At the DFT-r2SCAN level, Ni₄InSb [C2/m] shows a density ρ of 9.574 g/cm³, an average nearest-neighbour interatomic distance of 2.612 Å, a unit cell dimension a of 4.551 Å, a length of lattice vector b of 7.903 Å, a unit cell dimension c of 4.546 Å and a conventional unit-cell parameter β of 90.42 degrees.
At the DFT-HSE06 level, Cd₃Te₂Se [Cm] shows a density ρ of 5.606 g/cm³, an average nearest-neighbour interatomic distance of 2.742 Å, a unit cell dimension a of 22.43 Å, a length of lattice vector b of 4.543 Å, a unit cell dimension c of 7.859 Å and a conventional unit-cell parameter β of 96.65 degrees.
According to DFT-r2SCAN, CoPd₂Si₆ [P3̄m1] has a density ρ of 5.562 g/cm³, an average nearest-neighbour interatomic distance of 2.363 Å, a unit cell dimension a of 3.900 Å, a unit cell dimension c of 9.977 Å and an avg. NN distance at the Pd site (8 neighbors) of 2.474 Å.
According to DFT-r2SCAN, ordered Cd₀.₅Zn₀.₅Te [P3m1] has a density ρ of 5.644 g/cm³, an average nearest-neighbour interatomic distance of 2.701 Å, a unit cell dimension a of 4.461 Å, a unit cell dimension c of 7.393 Å and an avg. NN distance at the Cd site (4 neighbors) of 2.806 Å.
At the DFT-r2SCAN level, Au2CdPbS2Se2 [Fmm2] shows a density ρ of 7.273 g/cm³, an average nearest-neighbour interatomic distance of 2.521 Å, a unit cell dimension a of 8.449 Å, a length of lattice vector b of 8.700 Å, a unit cell dimension c of 11.62 Å and an avg. NN distance at the Au site (4 neighbors) of 2.538 Å.
According to DFT-r2SCAN, W₂RuAl [Cmmm] has a density ρ of 13.77 g/cm³, an average nearest-neighbour interatomic distance of 2.617 Å, a unit cell dimension a of 5.234 Å, a length of lattice vector b of 8.287 Å, a unit cell dimension c of 2.757 Å and an avg. NN distance at the Al site (12 neighbors) of 2.770 Å.
According to DFT-PBEsol, HfTe [Pnma] has a density ρ of 11.01 g/cm³, an average nearest-neighbour interatomic distance of 2.855 Å, a unit cell dimension a of 7.398 Å, a length of lattice vector b of 3.659 Å, a unit cell dimension c of 6.822 Å and an avg. NN distance at the Hf site (8 neighbors) of 2.974 Å.
According to DFT-r2SCAN, MgCd3Te3Se [Pm] has a density ρ of 5.145 g/cm³, an average nearest-neighbour interatomic distance of 2.730 Å, a unit cell dimension a of 7.433 Å, a length of lattice vector b of 4.549 Å, a unit cell dimension c of 7.859 Å and a conventional unit-cell parameter β of 90.03 degrees.
At the DFT-r2SCAN level, AgCuZnTiSe₄ [I4̄] shows a density ρ of 5.321 g/cm³, an average nearest-neighbour interatomic distance of 2.450 Å, a unit cell dimension a of 5.762 Å, a unit cell dimension c of 11.29 Å and an avg. NN distance at the Ti site (4 neighbors) of 2.419 Å.
According to rVV10, GeTe [Pnma] has a density ρ of 5.706 g/cm³, an average nearest-neighbour interatomic distance of 2.894 Å, a unit cell dimension a of 12.31 Å, a length of lattice vector b of 4.282 Å, a unit cell dimension c of 4.419 Å and a shortest Ge nearest-neighbor distance of 2.894 Å. When GeTe (R3m) is measured, the density is 6.14 g/cm³.
At the DFT-r2SCAN level, B₄AsP₃ [P4̄3m] shows a density ρ of 3.613 g/cm³, an average nearest-neighbour interatomic distance of 1.982 Å, a unit cell dimension a of 4.595 Å, an average distance between P and its 4 nearest neighbours of 1.973 Å and an average distance between As and its 4 nearest neighbours of 2.040 Å.
At the DFT-PBEsol level, PrMn₂GeSi [I4mm] shows a density ρ of 7.313 g/cm³, an average nearest-neighbour interatomic distance of 2.488 Å, a unit cell dimension a of 3.918 Å, a unit cell dimension c of 10.40 Å and an avg. NN distance at the Pr site (16 neighbors) of 3.152 Å.
At the DFT-r2SCAN level, Rh₇Ga [Fm3̄m] shows a density ρ of 11.96 g/cm³, an average nearest-neighbour interatomic distance of 2.687 Å, a unit cell dimension a of 7.599 Å and an avg. NN distance at the Rh site (12 neighbors) of 2.687 Å.
According to DFT-PBEsol, hexagonal close-packed Li has a density ρ of 0.574 g/cm³ and an avg. NN distance at the Li site (12 neighbors) of 3.052 Å. Measurements on it find a density of 0.544 g/cm³ (hcp, 78 K, X-ray diffraction).
At the DFT-r2SCAN level, CdPbAsSb [Cc] shows a density ρ of 6.462 g/cm³, an average nearest-neighbour interatomic distance of 2.719 Å, a unit cell dimension a of 9.099 Å, a length of lattice vector b of 9.101 Å, a unit cell dimension c of 7.823 Å and a conventional unit-cell parameter β of 125.0 degrees.
At the DFT-HSE06 level, Ni₂SnO₄ [Fd3̄m] (remark: not the ground state) shows a density ρ of 6.410 g/cm³, an average nearest-neighbour interatomic distance of 1.994 Å, a unit cell dimension a of 8.536 Å and an average distance between Sn and its 4 nearest neighbours of 1.964 Å.
According to DFT-PBEsol, MgCdHgSe3 [P3m1] has a density ρ of 5.720 g/cm³, an average nearest-neighbour interatomic distance of 2.610 Å, a unit cell dimension a of 4.295 Å, a unit cell dimension c of 10.43 Å and an avg. NN distance at the Se site (4 neighbors) of 2.624 Å.
According to HSE06+D3, AuS2Cl [C2221] has a density ρ of 4.885 g/cm³, an average nearest-neighbour interatomic distance of 2.156 Å, a unit cell dimension a of 8.212 Å, a length of lattice vector b of 10.93 Å, a unit cell dimension c of 4.490 Å and an avg. NN distance at the Cl site (2 neighbors) of 2.466 Å.
According to DFT-PBEsol, Ca₂Ge₂PAs₃ [C2] has a density ρ of 4.136 g/cm³, an average nearest-neighbour interatomic distance of 2.479 Å, a unit cell dimension a of 10.52 Å, a length of lattice vector b of 6.855 Å, a unit cell dimension c of 6.866 Å and a conventional unit-cell parameter β of 128.7 degrees.
According to DFT-r2SCAN, SrZrN2 [R-3m] has a density ρ of 5.875 g/cm³, an average nearest-neighbour interatomic distance of 2.370 Å, a unit cell dimension a of 3.376 Å, a unit cell dimension c of 17.77 Å and an avg. NN distance at the Zr site (6 neighbors) of 2.281 Å. Experiment gives SrZrN2 (R-3m) a = 3.373, c = 17.676 Å (powder X-ray diffraction).
At the DFT-r2SCAN level, CoPt₄ [I4/m] shows a density ρ of 19.00 g/cm³, an average nearest-neighbour interatomic distance of 2.718 Å, a unit cell dimension a of 6.136 Å, a unit cell dimension c of 3.897 Å and an avg. NN distance at the Co site (12 neighbors) of 2.741 Å.
According to DFT-r2SCAN, Sr₂LaNi [P4mm] has a density ρ of 4.359 g/cm³, an average nearest-neighbour interatomic distance of 3.236 Å, a unit cell dimension a of 3.716 Å, a unit cell dimension c of 10.28 Å and a Sr-site bond distance averaged over the first neighbor shell of 3.951 Å.
At the DFT-r2SCAN level, Al7P2Sb5 [R3m] shows a density ρ of 3.811 g/cm³, an average nearest-neighbour interatomic distance of 2.540 Å, a unit cell dimension a of 4.226 Å, a unit cell dimension c of 72.66 Å and an avg. NN distance at the Al site (4 neighbors) of 2.593 Å.
At the DFT-r2SCAN level, ordered Mg₀.₂₅Hg₀.₇₅Te [R3m] shows a density ρ of 6.728 g/cm³, an average nearest-neighbour interatomic distance of 2.829 Å, a unit cell dimension a of 4.638 Å and an avg. NN distance at the Mg site (4 neighbors) of 2.807 Å.